Crystal; Symmetry; System; Theory; Remark; Result; observed
BaSrScNbO6; Cm, #8; under biaxial strain of +1% in the (001) plane; r²SCAN; -; volume per atom 14 A^3/atom; -
BaLaTeS; C2/m, #12; -; r²SCAN; -; formation enthalpy -2.1 eV per atom; -
ordered In0.5Ga0.5P0.75Sb0.25; R3m, #160; in the unit cell of In2Ga2As3Sb; GGA-PBEsol; -; frequency of the lowest Γ-point optical mode (negative values denote imaginary frequencies) 42.97 cm-1; -
Sr4SnS5 (strontium tin sulfide); R-3m, #166; -; r²SCAN; -; formation enthalpy -2.1 eV per atom; -
Sn3Si7; Imm2; -; r²SCAN; without LO-TO splitting; highest phonon wavenumber at q = 0 (without LO–TO splitting) 466 cm-1; -
ordered Mg0.25Cd0.75Se0.25Te0.75; Pmm2, #25; +2% strain along the [010] axis, no transverse cell relaxation; optPBE-vdW; -; "E_strain 2.197 meV/atom; uniaxial stress (+ tensile, − compressive) 1.151 GPa"; -
NaSrZnBi intermetallic; F-43m, #216; -; r²SCAN; -; volume per atom 30 A^3/atom; -
Fe2SnPb intermetallic; Imm2, #44; -; AM05; -; total magnetic moment per atom 1.1 μ_B/atom; -
SnReS3Se; P3m1, #156; -; rVV10; without LO-TO splitting; highest phonon wavenumber at q = 0 (without LO–TO splitting) 354 cm-1; -
SnSe (tin selenide); P3m1, #156; under biaxial strain of +1.2% in the (0001) plane; r2SCAN+rVV10; -; volume per atom 31 A^3/atom; unstrained SnSe (Fm-3m): volume = 27.27 Å³/atom (diffraction)
In3Ga2As4Sb; R3m; +2% biaxial strain in the (0001) plane; GGA-PBEsol; -; theoretical energy gap 0.0 eV; -
In2Ga2SbAs3; R3m; -; PET-OMat-S (machine-learned potential); -; formation enthalpy -0.2 eV per atom; -